First-principles data

Task: estimate the r2SCAN+D3(BJ)-ATM result for C4H9NO4Se in Pc (remark: doubtful).
Answer: average electron effective mass 2.73 m₀

Task: estimate the PBEsol result for gallium orthoniobate (GaNbO4) in C2/m (uniaxial [100] strain of -0.75%).
Answer: average electron effective mass 1.67 m₀

Q: What does r2SCAN+D3(BJ) give for SbAlBr6 in C2/m?
A: The average electron effective mass is 2.15 m₀.

Task: estimate the r2SCAN result for BrF3Rb4 in Pmmm (with the lattice vectors of Cs4F3Br).
Answer: average electron effective mass 0.50 m₀

Task: estimate the PBEsol result for Ba3Zr2O7 in Immm (on the lattice of Ba3Ti2O7).
Answer: average electron effective mass 0.47 m₀

Task: estimate the PBEsol+D3 result for Cu3FS3Te in R3m.
Answer: average electron effective mass 0.47 m₀

Task: estimate the LDA result for C10H10F6IN2P in C2/m (-1.5% biaxial strain in the (100) plane) (remark: doubtful).
Answer: average electron effective mass 2.41 m₀

Q: What does r2SCAN give for CsLaS2 in R-3m (biaxially strained by +1.6% in the (11-20) plane) (remark: doubtful)?
A: The average electron effective mass is 0.59 m₀.

Q: What does r2SCAN+rVV10 give for bismuthinite (Bi2S3) in Pnma (+1.5% biaxial strain in the (100) plane) (remark: doubtful: the result may have an error that comes from the set-up or the analysis)?
A: The average electron effective mass is 0.55 m₀.
Experiment gives Bi2S3 (Pnma) an electron mass of 0.76 m_e (polycrystal, 3.4e+19 carriers per cm³, 295 K).

Q: What does rev-vdW-DF2 give for AsBrTe in P3m1 (remark: doubtful: two programs disagree under rev-vdW-DF2)?
A: The average electron effective mass is 0.22 m₀.

Q: What does PBEsol give for CdCu2SiTe4 in Ama2 (remark: doubtful: the gap is so narrow that the bands may be inverted)?
A: The average electron effective mass is 0.07 m₀.

Q: What does PBEsol give for 6H-zinc monosulfide (uniaxial [11-20] strain of +1.5%)?
A: The average electron effective mass is 0.17 m₀.
Experiment gives unstrained ZnS (phase not stated) an electron mass of 0.27 m_e.

Q: What does r2SCAN+D3(BJ) give for C22Cl14 in C2/m?
A: The average electron effective mass is 1.52 m₀.

Task: estimate the MS2 result for As4Sn3 in P-43m.
Answer: average electron effective mass 0.21 m₀

Q: What does PBEsol give for Cs3Au2Cl3IBr in I-4m2?
A: The average electron effective mass is 0.19 m₀.

Q: What does mTASK give for Al4CdSb4Se in R3m?
A: The average electron effective mass is 0.23 m₀.